Q: What does rVV10 give for NbW$_2$Se$_6$ in Cm, #8?
A: The atomic volume is 22 Å^3/atom.

Task: estimate the r²SCAN+rVV10 result for C$_2$H$_6$Zn in P2$_1$/c, #14.
Answer: atomic volume 9 Å^3/atom

Q: What does r2SCAN give for SrLa3Mg4 in Cmmm?
A: The density is 3.814 g/cc and the mean nearest-neighbour (NN) spacing is 3.451 Å.

Task: estimate the rVV10 result for C$_8$H$_{26}$Al$_2$N$_4$ in P$\bar{1}$, #2 (at a pressure of 1.5 GPa).
Answer: atomic volume 8 Å^3/atom

Task: estimate the PBEsol result for WAlO$_4$ in Cmmm, #65 (+0.75% equibiaxial strain in (001)).
Answer: average DOS within approximately ±0.2 eV of the Fermi level 0.221 states/eV per atom, E$_{strained}$ − E$_{unstrained}$ 1.777 meV atom⁻¹ and mean in-plane stress σ$_∥$ (positive = tensile) 3.760 GPa

Q: What does HSE06 give for AgCdPS4 in I-4?
A: The formation energy from the elements is -0.4 eV/atom.

Task: estimate the SCAN result for Ba$_2$CoB$_2$O$_6$ in R$\bar{3}$m, #166 (remark: doubtful: the average over energy may be far from the value at the Fermi level itself, and can even change the other way).
Answer: average DOS within approximately ±0.4 eV of the Fermi level 0.250 states/eV per atom

Q: What does r2SCAN give for Ca$_3$Ag$_4$In$_2$ in C2/m, #12 (+2.4% axial strain in the [100] direction)?
A: The longest Ca bond length in the first coordination shell is 3.865 Å and the mean transverse normal strain is -0.826 %.

Task: estimate the r2SCAN result for K2CeAg2S4 in C2/m (-3% uniaxial strain along [001]).
Answer: longest Ce bond length in the first coordination shell 2.780 Å and mean transverse normal strain 0.742 %

Task: estimate the HSE06 result for CaSnO3 in R-3 (+1.5% shear strain between [0001] and [1-100]).
Answer: mean nearest-neighbour (NN) spacing 2.098 Å, shortest center-to-vertex distance in the Ca coordination polyhedron 2.285 Å and longest Ca bond length in the first coordination shell 2.495 Å

Task: estimate the PBEsol result for Au$_9$InSn$_2$ in P$\bar{6}$m2, #187 (+1.5% equibiaxial strain in (0001)).
Answer: atomic volume 20 Å^3/atom

Q: What does MACE-MPA-0 (machine-learned potential) give for AuSn$_4$ in I4$_1$/a, #88?
A: The formation energy from the elements is -0.1 eV/atom.
Measurements on AuSn4 (Aea2) find a formation enthalpy of -39.5 kJ/mol (by solution calorimetry).

Q: What does r2SCAN give for ordered Cd$_{0.25}$Zn$_{0.75}$Se$_{0.5}$Te$_{0.5}$ in R3m, #160?
A: The hole conductivity effective mass (directional harmonic mean) is 0.258 m0.

Q: What does r2SCAN give for Ti$_4$NbMo$_3$Fe$_4$ in P2/m, #10 (at a pressure of 16 GPa)?
A: The atomic volume is 14 Å^3/atom.

Task: estimate the SOGGA result for NbNiPt in Pma2, #28.
Answer: net spin moment 0.0 μB per atom

Task: estimate the PBE0@PBE result for ilmenite zinc tin trioxide.
Answer: calculated direct band gap 4.155 eV
As measured, ZnSnO3 (R-3) has an optical gap of 3.7 eV (at an unstated temperature, by optical absorption).